{"compound": "tetradymite-type Bi2Se2Te", "system": "2D sheet, 1-layer-thick film", "method": "HSE06@PBE", "conduction band minimum below the vacuum level [eV]": 4.5}
{"compound": "tungstenite (tungsten disulphide)", "space_group": "P63/mmc, No. 194", "system": "2D sheet, number of layers: 2", "method": "DFT (LDA)", "conduction band minimum below the vacuum level [eV]": 4.2, "experimental value": "WS2 (R3m): electron affinity 3.62 eV (film, 1 layer, inverse photoemission with UPS)"}
{"compound": "(11-20)-oriented ordered Si0.5Ge0.5 surface", "space_group": "R-3m, No. 166", "system": "hydrogen-terminated film, 7.9 Å thick", "method": "HSE06@PBE", "conduction band minimum below the vacuum level [eV]": 3.1}
{"compound": "(010)-oriented BiAuO3 surface", "space_group": "Ama2, No. 40", "system": "slab thickness = 19.8 Å", "method": "DFT-PBE", "conduction band minimum below the vacuum level [eV]": 4.6}